{"formula": "Ge7S3Se2Te2", "sg": "P1, triclinic", "case": "I-for-Te substitution (site 2 of 2), site fraction 1/4", "xc": "HSE", "theoretical largest eigenvalue gap in the neighborhood of the Fermi level [eV]": 0.423, "theoretical E_LUMO − E_HOMO [eV]": 0.000}
{"formula": "Cd3Hg2S4Te", "sg": "Imm2, orthorhombic", "case": "neutral Te-on-Hg antisite (next to 4 S), periodic cell with 30 atoms", "xc": "r²SCAN+D3(BJ)", "theoretical largest eigenvalue gap in the neighborhood of the Fermi level [eV]": 0.463, "theoretical E_LUMO − E_HOMO [eV]": 0.463}
{"formula": "Ga7AlAs8", "sg": "Fmm2, orthorhombic", "case": "Si-for-Ga substitution (site 2 of 3), site fraction 1/14", "xc": "r²SCAN", "theoretical largest eigenvalue gap in the neighborhood of the Fermi level [eV]": 1.036, "theoretical E_LUMO − E_HOMO [eV]": 0.000}
{"formula": "SnGeSe2", "sg": "Cm, monoclinic", "xc": "HSE12", "theoretical largest eigenvalue gap in the neighborhood of the Fermi level [eV]": 0.508, "theoretical E_LUMO − E_HOMO [eV]": 0.508}
{"formula": "LuScCu2O2Se2", "sg": "P4mm", "case": "neutral Cu vacancy, 32-atom cell", "xc": "HSE", "remark": "doubtful: the run may have ended in a false, metastable or unconverged electronic or spin state", "theoretical largest eigenvalue gap in the neighborhood of the Fermi level [eV]": 2.188, "theoretical E_LUMO − E_HOMO [eV]": 0.000}
{"formula": "ZrSe2", "sg": "C2/m", "case": "P substituting for Se, 1 in 24", "xc": "rVV10", "theoretical largest eigenvalue gap in the neighborhood of the Fermi level [eV]": 0.200, "theoretical E_LUMO − E_HOMO [eV]": 0.000, "lab value": "undoped ZrSe2 (1T, P-3m1): band gap = 1.2 eV"}
{"formula": "Sc6AlN7", "sg": "R-3m", "xc": "PBE0", "theoretical largest eigenvalue gap in the neighborhood of the Fermi level [eV]": 1.732, "theoretical E_LUMO − E_HOMO [eV]": 1.732}
{"formula": "Al2Se5", "sg": "C2/m, monoclinic", "case": "neutral interstitial Se, periodic cell with 35 atoms", "xc": "LDA", "theoretical largest eigenvalue gap in the neighborhood of the Fermi level [eV]": 0.658, "theoretical E_LUMO − E_HOMO [eV]": 0.658}
{"formula": "SnSe2", "case": "nanosheet", "xc": "r²SCAN", "theoretical largest eigenvalue gap in the neighborhood of the Fermi level [eV]": 1.128, "theoretical E_LUMO − E_HOMO [eV]": 1.128}
{"formula": "AsS2", "sg": "P2_1, monoclinic", "xc": "HSE", "theoretical largest eigenvalue gap in the neighborhood of the Fermi level [eV]": 2.117, "theoretical E_LUMO − E_HOMO [eV]": 2.117}
{"formula": "SrN6", "sg": "Fddd, orthorhombic", "case": "O-for-N substitution (3-fold site), site fraction 1/36", "xc": "DD-RSH-CAM", "theoretical largest eigenvalue gap in the neighborhood of the Fermi level [eV]": 5.866, "theoretical E_LUMO − E_HOMO [eV]": 5.866, "total magnetic moment per cell [Bohr magnetons]": 1, "largest single-site spin moment (m_max) [Bohr magnetons]": 0.241}
{"formula": "CsH2N", "sg": "P1, triclinic", "case": "neutral interstitial H, periodic cell with 52 atoms", "xc": "HSE", "theoretical largest eigenvalue gap in the neighborhood of the Fermi level [eV]": 2.776, "theoretical E_LUMO − E_HOMO [eV]": 0.000}
{"formula": "InGaAl5P7", "sg": "R3m, rhombohedral", "case": "neutral P vacancy defect (site 4 of 7), periodic cell with 42 atoms", "xc": "HSE", "remark": "doubtful", "theoretical largest eigenvalue gap in the neighborhood of the Fermi level [eV]": 0.640, "total magnetic moment per cell [Bohr magnetons]": 1}
{"formula": "Cd3Zn14AuSe12Te6", "sg": "Cm, monoclinic", "xc": "r²SCAN", "theoretical largest eigenvalue gap in the neighborhood of the Fermi level [eV]": 0.983, "theoretical E_LUMO − E_HOMO [eV]": 0.000}
{"formula": "beta-Sr2SiO4", "xc": "HSE", "theoretical largest eigenvalue gap in the neighborhood of the Fermi level [eV]": 6.326, "theoretical E_LUMO − E_HOMO [eV]": 6.326}
{"formula": "Li2Ba2SbBi", "sg": "P-6m2, hexagonal", "case": "Zn-for-Li substitution (next to 3 Bi), site fraction 1/8", "xc": "r²SCAN+rVV10", "theoretical largest eigenvalue gap in the neighborhood of the Fermi level [eV]": 0.493, "theoretical E_LUMO − E_HOMO [eV]": 0.000}
{"formula": "Ca3Zr3Te3S2O16", "sg": "P1, triclinic", "case": "two solute atoms near each other", "xc": "AM05", "remark": "doubtful", "theoretical largest eigenvalue gap in the neighborhood of the Fermi level [eV]": 0.976}
{"formula": "Ga4P3As", "sg": "Cmc21", "xc": "DD-PBE0", "theoretical largest eigenvalue gap in the neighborhood of the Fermi level [eV]": 1.724, "theoretical E_LUMO − E_HOMO [eV]": 1.724, "lab value": "GaP0.75As0.25 (alloy, F-43m): band gap = 2.12 eV (300 K, indirect, single-crystal epitaxial film, optical measurement)"}
{"formula": "BaMgS2O8", "sg": "R-3, rhombohedral", "case": "Se-for-S substitution, site fraction 1/8", "xc": "GW (G0W0 from r²SCAN)", "theoretical largest eigenvalue gap in the neighborhood of the Fermi level [eV]": 8.690, "theoretical E_LUMO − E_HOMO [eV]": 8.690}
{"formula": "spinel CdIn2O4", "sg": "Fd-3m", "case": "Mo substituting for In, 1 in 8", "xc": "DD-r²SCANH", "theoretical largest eigenvalue gap in the neighborhood of the Fermi level [eV]": 2.353, "theoretical E_LUMO − E_HOMO [eV]": 0.800, "total magnetic moment per cell [Bohr magnetons]": 3, "largest single-site spin moment (m_max) [Bohr magnetons]": 2.011}
{"formula": "V2SiO5", "sg": "I4_1/amd, tetragonal", "xc": "TPSSh", "remark": "doubtful", "theoretical largest eigenvalue gap in the neighborhood of the Fermi level [eV]": 1.069, "theoretical E_LUMO − E_HOMO [eV]": 1.069}
{"formula": "chalcopyrite CuInTe2", "case": "Fe-for-In substitution, site fraction 1/8", "xc": "HSE", "remark": "doubtful: the moment doesn't fit the electron count, so bands are partly filled on this k-mesh", "theoretical largest eigenvalue gap in the neighborhood of the Fermi level [eV]": 0.952, "theoretical E_LUMO − E_HOMO [eV]": 0.000, "total magnetic moment per cell [Bohr magnetons]": 3.593, "largest single-site spin moment (m_max) [Bohr magnetons]": 3.606, "lab value": "undoped CuInTe2 (chalcopyrite, I-42d): band gap = 0.95 eV (298 K)"}
{"formula": "In2CrMnO6", "sg": "P1, triclinic", "case": "neutral O vacancy defect (site 1 of 6), periodic cell with 30 atoms", "xc": "HSE", "theoretical largest eigenvalue gap in the neighborhood of the Fermi level [eV]": 0.940, "theoretical E_LUMO − E_HOMO [eV]": 0.940, "total magnetic moment per cell [Bohr magnetons]": 21, "largest single-site spin moment (m_max) [Bohr magnetons]": 4.048}
{"formula": "Pb8S3SeTe4", "sg": "R-3m", "case": "neutral Te vacancy (site 2 of 2), 32-atom cell", "xc": "HLE16", "remark": "doubtful", "theoretical largest eigenvalue gap in the neighborhood of the Fermi level [eV]": 0.600}